Simulation summary

We ran DFT (r2SCAN) on CdAl4As4S [Imm2] and found that its density ρ is 3.95 g cm⁻³, its E_hull (compound itself excluded from the hull) is 5 meV/atom and its cohesive energy is 3.66 eV/atom.

We ran DFT (r2SCAN) on Ca3CoIrO6 [R-3c] and found that its density ρ is 5.91 g cm⁻³, its E_hull (compound itself excluded from the hull) is 64 meV/atom and its cohesive energy is 5.43 eV/atom.

We ran DFT (r2SCAN) on Ni5B2 [C2/c] and found that its G is 86 GPa and its elastic modulus is 232 GPa.

When manganese orthovanadate (Mn3V2O8) [Cmce] is calculated with r2SCAN+U, Reuss's bound at 300 K, the r2SCAN+U Reuss bulk modulus B_R at 300 K is 108.7 GPa. Experiment gives it a bulk modulus of 116 GPa (high-pressure XRD to 12 GPa).

We ran DFT (r2SCAN) on Nb3Se4 [P63/m] and found that its density ρ is 6.41 g cm⁻³, its E_hull (compound itself excluded from the hull) is -48 meV/atom, its cohesive energy is 5.23 eV/atom and its total density of states (TDOS) at E_F is 0.46 per eV per atom.

When DyMnFe [Imma] is calculated with DFT (r2SCAN) (remark: 4f moments left out), the magnetic moment per atom is 0.00 μB per atom.

When tetragonal spinel magnesium manganite is calculated with r2SCAN+U, the formation enthalpy is -2.33 eV/atom.

When boron carbide (B4C) [Cm] is calculated with r2SCAN+rVV10 with independent particles and HSE06's gap, at long wavelengths, the long-wavelength birefringence in the independent-particle approximation is 0.051 and the independent-particle refractive index in the long-wavelength limit is 2.58. In the lab, B4C (trigonal, R-3m) shows a refractive index of 3.231 (at 589 nm).